First-principles data

- YTa2N4 (Cmcm), substitutional O on the N site (next to 3 Ta and 2 Y), substitution level 1/24: DFT-PBEsol electronic DOS in a window of about ±0.4 eV centered on the Fermi energy 0.184 states/eV per atom
- La3Rh2C2N3 (I4/mmm): DFT-HSE06 electronic DOS in a window of about ±0.4 eV centered on the Fermi energy 0.193 states/eV per atom
- Ge7C (P-43m), neutral Ge vacancy (next to 4 Ge), 32-atom cell: DFT-PBEsol electronic DOS in a window of about ±0.4 eV centered on the Fermi energy 0.287 states/eV per atom
- WPd4 (10-11) surface (R-3m), d_slab = 9.5 Å: DFT-r2SCAN E_vac − EF 4.70 eV
- AgHS (Ama2), (110) surface, 6.5 Å film: PET-MAD-S 1.6 (machine-learned potential) surface energy σ 0.16 J/m2
- TiAl3 (P63/mmc), neutral Ti-on-Al antisite, 48-atom cell: MGGAC electronic DOS in a window of about ±0.4 eV centered on the Fermi energy 0.494 states/eV per atom
- RbGeO6I (11-20) surface (P312), d_slab = 7.6 Å: DFT-r2SCAN E_vac − E_CBM 5.26 eV
- La3Cu8Zn (P3m1), neutral La vacancy (next to 12 Cu, 1 La and 3 Zn), 36-atom supercell, referenced to the pure elements: r²SCAN+SOC (remark: doubtful: it includes the strain energy of another functional's geometry) E_form 1.28 eV
- Ru3IrS8 (R-3): DFT-PBEsol enthalpy of formation -0.66 eV/atom
- MgCdZnSe3 (11-20) surface (P3m1), d_slab = 6.2 Å: TASK calculated band gap 3.39 eV
- W2SSe3 (Imm2), neutral Li interstitial, 24-atom cell, from the pure elements: vdW-DF (remark: doubtful: it includes the strain energy of another functional's geometry) E_form -0.01 eV
- MoGa5 (C2/c), substitutional Sn on the Ga site (10-fold site), substitution level 1/30: DFT-HSE06 (remark: doubtful: it includes the strain energy of another functional's geometry) energy of substitution 1.18 eV
- InAlPAs (Pmn21): DFT-PBEsol calculated band gap 1.20 eV
- Al2SnWO8 (Cm), substitutional Sb on the Sn site, substitution level 1/4: r²SCAN+D3(BJ)-ATM energy of substitution 1.15 eV
- CdI2 (P-3m1), 2D slab, number of layers: 1: HISS+SOC calculated band gap 3.45 eV; vs observed: CdI2 (P63mc): band gap 3.2 eV (an indirect gap, at an unstated temperature, by optical absorption, on a single crystal)
- Ba2Mn2As2O (C2/m): DFT-PBEsol maximum atom-resolved spin moment 3.173 Bohr magnetons
- NbW5Mo2 (I4/mmm), Sc substituting for Nb, 1 in 4: PET-MAD-S 1.6 (machine-learned potential) energy of substitution 0.49 eV
- Zr7C2N5 (P-1), S substituting for N (site 1 of 3), 1 in 10: DFT (LDA) electronic DOS in a window of about ±0.4 eV centered on the Fermi energy 0.305 states/eV per atom
- TaNbFe2Co2Ga2 (P-4m2): DFT-PBEsol magnetization M 0.25 μ_B/atom
- Mg2AlTaN4 (Pmn21), Se substituting for N (site 3 of 3), 1 in 16: DFT-r2SCAN a 6.748 Å, cell parameter along the b axis 5.881 Å, length of lattice vector c 5.228 Å, average distance from the dopant site to its 4 nearest neighbors 2.449 Å, relative change in volume per atom 5.148 %
- BaPd2Ge (11-20) surface (P63/mmc), d_slab = 10.9 Å: PET-OMat-S (machine-learned potential) surface energy σ 0.70 J/m2
- CrIr3 (Pmmn), neutral Ir vacancy (site 2 of 2), 32 atoms per supercell: r²SCAN+rVV10 electronic DOS in a window of about ±0.4 eV centered on the Fermi energy 0.860 states/eV per atom
- NbW3Al2N6 (P1), neutral C interstitial, 36 atoms per supercell: DFT-r2SCAN max. displacement of host atoms 0.657 Å
- WMo2Ge4Si2 (110) surface (Fmm2), d_slab = 8.0 Å: DFT-PBEsol surface energy σ 2.21 J/m2